RbHo2Cu3S5 (Cmcm): calculated and measured properties

Volume: calculated: r2SCAN 20.3 Å³/atom; r2SCAN+rVV10 19.93 Å³/atom | lab: 20.47 Å³/atom (153 K, diffraction)